First-principles data

[PBEsol+SOC] DyAgCu4 [F-43m]: magnetic moment = 0.79 μB/atom; vs expt.: saturation moment per atom = 1.47 μB (AuBe5 type, polycrystal, 4.2 K, extrapolated to infinite field, Faraday magnetization)
[HSE06] Cr4AgHgSe8 [F-43m], spins tetrahedral: magnetic moment = 0.00 μB/atom
[BEEF-vdW] tetragonal rutile VO₂, ↑↓↑↓ spin order: magnetic moment = 0.00 μB/atom
[r2SCAN] orthorhombic Mn₃Ir₁₃ [No. 38] (remark: not the ground state): magnetic moment = 0.55 μB/atom
[LDA] TaNi3 [Pm-3m], on the lattice of TaRh3: magnetic moment = 0.00 μB/atom
[r2SCAN] tetragonal Mg₂GdAg [No. 139]: magnetic moment = 0.00 μB/atom
[HSE06] Fe2As2N3Br3 [P1]: magnetic moment = 0.00 μB/atom
[rSCAN] tetragonal Fe₂TeS₆ [No. 136], at 20 gigapascals: magnetic moment = 0.34 μB/atom
[r2SCAN] monoclinic Fe₃Pt₂Ni [No. 12], at 6 gigapascals: magnetic moment = 1.73 μB/atom
[OFR2] monoclinic CoNi₄Cu₂ [No. 12]: magnetic moment = 0.55 μB/atom
[SOGGA] monoclinic SrCo₂NiF₈ [No. 10] (remark: not the ground state): magnetic moment = 0.67 μB/atom
[r2SCAN] monoclinic MnFe₂PtNi₂ [No. 10]: magnetic moment = 1.83 μB/atom
[r2SCAN] cubic KFeO₃ [No. 221], spin spiral, turn angle 120°: magnetic moment = 0.00 μB/atom
[HSE06+D3(BJ)] monoclinic VSeS [No. 6], ferromagnetic configuration: magnetic moment = 0.36 μB/atom
[r2SCAN] rhombohedral Fe₃Sn₂ [No. 166], biaxial ε∥ = +1.5%, (0001) plane: magnetic moment = 1.40 μB/atom; vs expt.: unstrained Fe3Sn2 (R-3m): net moment = 1.18 μB/atom (roughly, at 5 K)
[TASK] RbMnBiCl6 [P312]: magnetic moment = 0.56 μB/atom